Compound, Space group, System, Theory, Remark, Result, measured
TiNi2Al3, P-3m1, "neutral Ni vacancy, 24-atom cell", RPBE, -, DOS within ~0.4 eV of EF 0.754 states/eV per atom, -
Pt2CuAl6 intermetallic, P-3m1, "neutral platinum-on-aluminum antisite (Pt(Al)) (next to 6 Al, 3 Cu and 1 Pt), 36 atoms/cell", PBEsol, -, DOS within ~0.4 eV of EF 0.361 states/eV per atom, -
ZrTi2PdSi4, Pm, "Au substituting for Pd, 1 in 4", r2SCAN, -, DOS within ~0.4 eV of EF 0.564 states/eV per atom, -
ZrMo2 Laves phase, -, -, PBEsol, -, DOS within ~0.4 eV of EF 0.622 states/eV per atom, -
lithium silver phosphide (Li2AgP), P6_3/mmc, "cadmium-for-lithium substitution (Cd(Li)), 6.25% Cd substitution", PBE, -, DOS within ~0.4 eV of EF 0.099 states/eV per atom, -
Ti3CN2, P-3m1, "Sn substituting for Ti (next to 6 N), 1 in 12", r2SCAN, -, DOS within ~0.4 eV of EF 0.389 states/eV per atom, -
Pd (palladium), -, -, r2SCAN, doubtful, DOS within ~0.4 eV of EF 1.567 states/eV per atom, -
rutile-type ruthenium(IV) oxide, -, -, vdW-DF-cx, -, DOS within ~0.4 eV of EF 0.680 states/eV per atom, -
indium gallium telluride (InGaTe2), R-3m, "nickel-for-indium substitution (Ni(In)), 1 of 7 replaced", PBEsol, -, DOS within ~0.4 eV of EF 0.323 states/eV per atom, -
FeCoPdNi intermetallic, Pmmm, "silver-for-iron substitution (Ag(Fe)), 25% Ag substitution", PBEsol, -, DOS within ~0.4 eV of EF 0.967 states/eV per atom; spin polarisation near the Fermi level -61.48 %; total spin moment per cell 19.21 Bohr magnetons; maximum spin magnetic moment on a single atom 2.884 Bohr magnetons, -
Si2GeC, P1, "neutral missing carbon atom (V(C)) (site 2 of 3), 36 atoms/cell", PW91, -, DOS within ~0.4 eV of EF 0.144 states/eV per atom, -
FeNi intermetallic, Pm-3m, -, LDA, -, DOS within ~0.4 eV of EF 1.536 states/eV per atom; spin polarisation near the Fermi level -77.40 %; maximum spin magnetic moment on a single atom 2.702 Bohr magnetons, "FeNi (alloy, Fm-3m): ordered moment 2.6 μB (for Fe, neutron diffuse scattering)"
TaW2, Fmmm, "Nb substituting for W, under -1.2% of biaxial strain in the (001) plane ({110} on the underlying cubic axes), 12.5% Nb", PBEsol, -, DOS within ~0.4 eV of EF 0.603 states/eV per atom, -
magnesium copper sulfide (MgCu5S6), Cm, "aluminum-for-copper substitution (Al(Cu)) (site 1 of 5), 20% Al substitution", RPBE, -, DOS within ~0.4 eV of EF 0.626 states/eV per atom, -
hafnium tantalum carbide (HfTaC2), R-3m, "tungsten-for-tantalum substitution (W(Ta)), 25% W substitution", rev-vdW-DF2, -, DOS within ~0.4 eV of EF 0.281 states/eV per atom, -
ZrTaNbMo3C6, Pm, -, WC, -, DOS within ~0.4 eV of EF 0.418 states/eV per atom, -
Si2Ge5C, P-42m, -, PBEsol, -, "DOS within ~0.4 eV of EF 0.106 states/eV per atom; energy of mixing ΔE_mix (reference states: Si3Ge5 and Ge5C3, both in space group P-43m) 92.17 meV/atom", -
lithium thallium telluride (Li3TlTe3), Pm-3m, "magnesium-for-thallium substitution (Mg(Tl)), 1 of 8 replaced", r²SCAN+rVV10, doubtful, DOS within ~0.4 eV of EF 0.368 states/eV per atom, -
calcium gold silicide (CaAu2Si2), Fmmm, -, PBEsol, -, DOS within ~0.4 eV of EF 0.295 states/eV per atom, -
alpha-lanthanum dicarbide, -, "barium-for-lanthanum substitution (Ba(La)), 1 of 8 replaced", r2SCAN, -, DOS within ~0.4 eV of EF 0.294 states/eV per atom, -
HfMo2, Fd-3m, "neutral Mo-on-Hf antisite, 24-atom cell", LAK, -, DOS within ~0.4 eV of EF 0.553 states/eV per atom, -
Si4Ge3C, P-43m, "nitrogen-for-germanium substitution (N(Ge)), 1 of 12 replaced", GFN1-xTB (tight binding), -, DOS within ~0.4 eV of EF 0.139 states/eV per atom, -
NbReSi, P-62m, "Hf substituting for Nb, 16.7% Hf", PBEsol, -, DOS within ~0.4 eV of EF 0.502 states/eV per atom, -
Ru3IrO8, R-3, "Cl substituting for O (next to 3 Ru), 1 in 16", r²SCAN+SOC, -, DOS within ~0.4 eV of EF 0.513 states/eV per atom, -